1. rock-salt zinc sulphide: TM volume per atom 16.0 A^3/atom; vs measured: ZnS (P63mc): volume = 19.81 Å³/atom (diffraction)
2. barium gold antimonide (BaAu2Sb2) (P21/m): PET-OMat-S (machine-learned potential) volume per atom 27.4 A^3/atom
3. KRbRuO2Cl4 (I-4m2): vdW-DF-cx volume per atom 24.3 A^3/atom
4. InAlB2P4 (Pmm2), P = 2.5 GPa: DFT-r2SCAN volume per atom 16.5 A^3/atom
5. VSnS3Se (P3m1): r2SCAN+D3(BJ) volume per atom 21.2 A^3/atom
6. Mg-Au-Zn compound MgAuZn2 (I4/mmm): DFT-PBEsol volume per atom 15.5 A^3/atom
7. rock-salt BaO (Fm-3m), +2.4% biaxial strain in the (001) plane: optB88-vdW volume per atom 22.9 A^3/atom
8. Nb-V-Ru compound Nb3VRu2 (Pm): DFT-PBEsol volume per atom 15.4 A^3/atom
9. Y2In2Se5S (Cm): r2SCAN+D3(BJ) volume per atom 28.1 A^3/atom
10. Ca-Mg-Y compound Ca2MgY (P4mm): WC volume per atom 33.2 A^3/atom
11. molybdenum tungsten silicide (Mo2WSi6) (C222): DFT-HSE06 volume per atom 13.2 A^3/atom
12. Pt-Ag-Cu compound Pt2AgCu5 (P4/mmm): PET-OMat-S (machine-learned potential) volume per atom 13.6 A^3/atom